First-principles data

Heusler FeCo2Ge [Fm-3m]
functional: SevenNet-0 (machine-learned potential)
ΔEf: -0.21 eV/atom
experiment: formation enthalpy = -46 kJ/mol, or -0.12 eV per atom (give or take 0.022, at 298 K, by direct synthesis calorimetry)